DFT results

K₂SnSe₃ (P1̄, triclinic); r²SCAN; electronic permittivity by r2SCAN: 4.31
Zn₃₅MoO₃₆ (P3m1, trigonal); r2SCANh; volume: 11.9 Å³/atom
perovskite DyVO₃ (1 2 1) surface; r2SCAN+U; adsorption energy of H on an anion: -0.22 eV
SrMg₂F₆ (P3̄1m, trigonal); a hybrid's calculation of manganese's light (HSE06 ΔSCF on r2SCAN+U's structure, scaled to measurement); energy of Mn²⁺'s emission: 2.065 eV
ZnTe (0 0 1) surface (F4̄3m, cubic); r2SCAN+rVV10; surface energy: 0.57 J/m2; vs experiment: ZnTe (F-43m): surface energy 0.56 J/m² ((110) face, fracture energy, fracture experiments)
TiS3 (P21/m); r2SCAN+rVV10; density: 3.22 g/cm³; energy above competing phases: -25 meV/atom; cohesive energy: 4.70 eV/atom; vs experiment: density 3.22 g/cm³ (pycnometry)
Lu₂ZrO₅ (P1̄, triclinic); r²SCAN; volume: 13.1 Å³/atom
Cr3AlC2 MAX phase (P63/mmc), no spin; r²SCAN; volume: 10.2 Å³/atom
spinel MgGa2O4 (Fd-3m); r²SCAN; electronic permittivity by r2SCAN: 3.44
Tl₂HgSiTe₄ (1 1 0) surface (I4̄2m, tetragonal); r²SCAN; ionization energy: 4.62 eV
orthorhombic CaVO3 (Pnma); r2SCAN+U+rVV10; shear modulus: 101 GPa; Young's modulus: 258 GPa
CdV4O10 (P-1); r2SCAN+U (remark: the magnetic order is undecided); net magnetic moment: 0.13 μB/atom
ZnAlSbTe (Pmn2₁, orthorhombic); the study of doping limits (r2SCAN+rVV10, against HSE06's band edges); p-type doping limit above the valence-band top: 0.06 eV; n-type doping limit below the conduction-band bottom: 0.86 eV
TiFeSi (Pnma, orthorhombic); r²SCAN; formation energy: -0.65 eV/atom
Mn₆ZnGaN₂ (P4/mmm, tetragonal); r²SCAN; net magnetic moment: 0.01 μB/atom
Mg2Ge3O8 (C2/m); the study of doping limits (r2SCAN, against HSE06's band edges); n-type doping limit below the conduction-band bottom: 0.81 eV; p-type doping limit above the valence-band top: 1.71 eV
La2SbI2 (P-3m1); vdW-DF3-opt2; density: 5.63 g/cm³; energy above competing phases: -21 meV/atom; states at Fermi level: 0.39 per eV per atom
Rb₂O₂ (Immm, orthorhombic); r²SCAN; depth of the self-trapped hole's level: 1.65 eV; hole self-trapping energy: 0.679 eV
Chevrel-phase PrMo₆S₈; r²SCAN; volume: 18.7 Å³/atom
Ag8In7ZrTe8Se8 (C2), (22-1) surface; r2SCAN+rVV10; surface energy: 0.42 J/m2
Ca4AuZr3V8O32 (Cm); r²SCAN; calculated band gap: 0.21 eV
Sr₃N₂ (Ia3̄, cubic), point defect Vac_N⁰, N-rich limit; r²SCAN; formation energy: 1.34 eV
Ti₂MnFe₃ (P6₃/mmc, hexagonal); r²SCAN; energy of the cheapest swap of two unlike atoms: 0.06 eV
Sr₆Pb₂O (P2₁/c, monoclinic); HSE06; calculated least direct gap: 0.66 eV